DFT results

1. V₂CAs (P6₃/mmc, no. 194): RPBE volume 12.2 Å³ per atom
2. CaB6 (Pm-3m): r2SCANh bulk modulus 157 GPa; vs observed: bulk modulus = 170 GPa (powder, synchrotron XRD in a diamond anvil cell at room temperature)
3. zircon-type yttrium orthovanadate: r2SCAN+D4 highest phonon at Γ with LO-TO splitting 973 cm⁻¹
4. fluorite-type CoSi2 (Fm-3m): PET-OMATPES (a learned potential that was trained on r2SCAN), at its own relaxed structure and not DFT's formation energy -0.41 eV per atom; vs observed: formation enthalpy = -23.6 kcal/mol (CaF2 type, 298 K)
5. TiCl4 (P21/c): HSEsol formation energy -1.73 eV per atom
6. Sr₅Nb₄O₁₅ (P3̄c1, no. 165): r2SCAN+D3 formation energy -3.25 eV per atom
7. hexagonal CrH (P63/mmc): SCAN isotropic shear modulus 106 GPa, isotropic Young's modulus 233 GPa, isotropic Poisson's ratio 0.0973, elastic constant C11 229 GPa, elastic constant C12 13.8 GPa, elastic constant C13 42.6 GPa
8. zirconium triselenide (P2₁/m, no. 11): revPBE+D3 volume 22.2 Å³ per atom; vs observed: volume = 23.89 Å³/atom (diffraction)
9. rutile-type zinc difluoride: r2SCAN+D4 calculated least direct gap 4.28 eV; vs observed: band gap = 7.0 eV
10. zinc-blende cuprous chloride (F4̄3m, no. 216), structure relaxed at the r²SCAN level: PBEsol (remark: on the structure from r²SCAN, of the electrons alone, at long wavelengths) refractive index 2.38, birefringence 0.000; vs observed: refractive index = 2 (at 600 nm, 298 K)
11. half-Heusler HfPtSn: LDA calculated band gap 0.96 eV
12. zinc-blende boron phosphide: rVV10 elastic constant C33 337 GPa, elastic constant C44 184 GPa, elastic constant C66 184 GPa; vs observed: C44 = 160 GPa (zincblende, 298 K, Brillouin scattering)
13. ferric oxychloride (Pmmn, no. 59): r2SCAN0 spin moment of Fe 4.02 μB
14. Ag2PdO2 (Immm): r2SCAN calculated band gap 0.26 eV
15. Ti₂AlN MAX phase: vdW-DF3-opt2 lattice constant a 2.977 Å, lattice constant c 13.562 Å; vs observed: a = 2.991, c = 13.619 Å (H phase)
16. CsSc(SeO3)2 (Pnma), on the r2SCAN structure: HISS calculated band gap 6.61 eV; vs observed: optical gap = 5.2 eV (298 K, UV-vis diffuse reflectance)
17. A15 Cr₃Ga (Pm3̄n, no. 223): optB88-vdW volume 12.0 Å³ per atom; vs observed: volume = 12.58 Å³/atom (diffraction)
18. Mn2Al3Si3O11(OH)3 (P21/m): vdW-DF2 spin moment of Mn 4.22 μB
19. zircon-type ytterbium orthovanadate: revPBE+D3 (remark: without LO-TO splitting) highest zone-center phonon 882 cm⁻¹; vs observed: highest zone-centre phonon = 901 cm⁻¹ (Raman)
20. DyNiSb (F-43m): rev-vdW-DF2 (remark: 4f levels left out) calculated band gap 0.29 eV; vs observed: band gap = 0.13 eV (quoted experiment)
21. CsDyZnTe₃ (Cmcm, no. 63): rev-vdW-DF2 volume 35.4 Å³ per atom; vs observed: volume = 35.46 Å³/atom (153 K, diffraction)
22. rhombohedral lanthanum aluminum oxide: PBE0 isotropic shear modulus 107 GPa, isotropic Young's modulus 273 GPa, isotropic Poisson's ratio 0.273, elastic constant C11 351 GPa, elastic constant C12 142 GPa, elastic constant C13 105 GPa; vs observed: C11 = 337 GPa (Brillouin scattering and ultrasound), C12 = 151 GPa (Brillouin scattering and ultrasound), C13 = 93 GPa (Brillouin scattering and ultrasound)
23. Cs₂Ba₃(P₂O₇)₂ (P2₁2₁2₁, no. 19), structure relaxed at the r²SCAN level: HSE06 with spin-orbit coupling calculated least direct gap 6.59 eV
24. zinc-blende boron antimonide: rev-vdW-DF2 calculated least direct gap 2.50 eV